hybrid DFT (HSE06) gives Y6BeI12 (Pm) a computed energy band gap of 0.34 eV.
DFT (r2SCAN) gives Hf2Co3Ni (R-3m) a computed energy band gap of 0.00 eV.
hybrid DFT (HSE06) gives orthorhombic AlWO4 (No. 71) a computed energy band gap of 2.29 eV.
r2SCAN+rVV10 predicts that cubic Bi3Sb (No. 229) has a computed energy band gap of 0.00 eV.
r2SCAN+U gives monoclinic BaV4O9 (No. 13) a computed energy band gap of 1.14 eV.
DFT (r2SCAN) predicts that tetragonal AuGaSi2Sb4 (No. 82) has a computed energy band gap of 0.00 eV.
hybrid DFT (HSE06) gives KNa4Ca4(AsO4)4F (I-4) a computed energy band gap of 5.73 eV.
rev-vdW-DF2 gives tetragonal ScCdBi (No. 129) a computed energy band gap of 0.00 eV.
SCAN predicts that Sc3Au3SnGe2 (P3m1) has a computed energy band gap of 0.44 eV.
r2SCAN+U gives trigonal Mg3V2O7(OH)2 (No. 164) a computed energy band gap of 3.70 eV.
hybrid DFT (HSE06) predicts that orthorhombic Zn3Ru8Te19 (No. 36) has a computed energy band gap of 1.07 eV.
hybrid DFT (HSE06) gives orthorhombic TlBr3 (thallic bromide) (No. 66) a computed energy band gap of 2.47 eV.
hybrid DFT (HSE06) gives triclinic C29H4 (No. 2) a computed energy band gap of 0.00 eV.
hybrid DFT (HSE06) gives Hf(CN2)2 (Pbcn) a computed energy band gap of 4.11 eV.
hybrid DFT (HSE06) gives orthorhombic Pt2TiO6 (No. 58) a computed energy band gap of 1.85 eV.
hybrid DFT (HSE06) predicts that monoclinic LiVO3 (lithium metavanadate) (No. 4) has a computed energy band gap of 3.36 eV. As measured, LiVO3 (C2/c) has a band gap of 3.1 eV (powder, 295 K, diffuse reflectance).